orthorhombic barium fluoride [Pnma] / r2SCAN+rVV10 / atomic volume 17.5 Å3/atom [experiment: BaF2 (Fm-3m): volume 19.86 Å³/atom (diffraction)]
Zr3TaN4 [P-6m2] / r2SCAN / net spin moment 0.00 μ_B/atom
WMnLuKO6 [P21], elements: metals / r2SCAN+U / minimum site-exchange energy of two unlike atoms 0.77 eV
(1 1 0)-oriented NbRbSBr4 surface [P4/n] / r2SCAN / ionization potential 6.93 eV
podlesnoite (BaCa2C2O6F2) / r2SCAN / depth of the in-gap state of the self-trapped hole 2.29 eV / stabilisation energy of the self-trapped hole relative to the delocalised hole 0.97 eV
Mn4Ni2Zn3O12 [C2/c] / r2SCAN+U / computed bandgap 0.37 eV
InRhO3 [Pnma] / r2SCAN / atomic volume 11.0 Å3/atom
Ga12TcDy4 [Im-3m] / r2SCAN / atomic volume 18.5 Å3/atom
perovskite CrInO3 / r2SCAN / site magnetic moment (max.) 2.38 μB / net magnetization 0.00 T / ferromagnetic stabilization energy relative to the lowest competing magnetic order -23 meV per magnetic atom [experiment: ordered moment 2.5 μB (for Cr, 1.5 K, neutron powder diffraction)]
CaAgAsO4 [Pnma] / HSE06 / computed Eg^dir 3.46 eV
Sr3MoO6 [R-3], N on O's site / the study of a defect (r2SCAN, against HSE06's band edges) / defect formation energy at mid-gap under the most favorable growth conditions 2.33 eV
EuOBr (europium oxybromide) [P4/nmm] / r2SCAN (remark: the magnetic order is undecided) / site magnetic moment (max.) 6.00 μB / net magnetization 1.08 T / magnitude of the spin polarization at the Fermi level 100 % / ferromagnetic stabilization energy relative to the lowest competing magnetic order 0.0 meV per magnetic atom
GaCo2Y2 [Immm], elements: metals / r2SCAN / minimum site-exchange energy of two unlike atoms 0.16 eV
(11-20)-oriented Co3Fe2Si surface [P-3m1] / r2SCAN / E_surf 2.47 J m-2
(01-18)-oriented Zn3Ni4Mn surface [R-3m] / r2SCAN / ΔE_H* (r2SCAN) -0.801 eV / r²SCAN adsorption energy of CO -1.97 eV / ΔE(H*) − ΔE(CO*) computed with r2SCAN 1.17 eV
Ga5Co6Fe [Cmmm], double counting: fixed, kelvin: 600 / r2SCAN+DMFT at 600 K with a fixed double counting, paramagnetic / band gap of the paramagnetic state from DMFT 0.0 eV / maximum single-axis long-lived local moment of the paramagnetic phase from DMFT 2.59 μB / largest instantaneous local magnetic moment along one axis from DMFT 2.79 μB
Zr8Ge7MoO32 [I-4] / HSE06 / computed bandgap 2.87 eV
olivine iron phosphate / r2SCAN+U / shear modulus of elasticity 53 GPa / Young's modulus E 123 GPa
Sc6RhTe2 [P-62m] / r2SCAN / mass density 5.26 g/cm^3 / ΔE vs. competing phases 0 meV per atom / cohesive energy Ec 4.66 eV/atom / density of states at the Fermi level 0.91 per eV per atom
Sc3S2 [R-3m] / PBEsol / ΔEf -1.60 eV/atom
CaLa2PtO6 [P21/c], (110) surface / r2SCAN+rVV10 (remark: may be polar) / E_surf 1.74 J m-2
Bi2Sr2Se5 [Pnma] / HSE06 / computed bandgap 1.36 eV
(0 0 1)-oriented CrAlO3 surface [P21/m] / r2SCAN / ionization potential 5.96 eV
Fe2Y3Si3 [Cmcm] / r2SCAN, for its lowest face / surface energy 1.05 J m-2 / WF 2.81 eV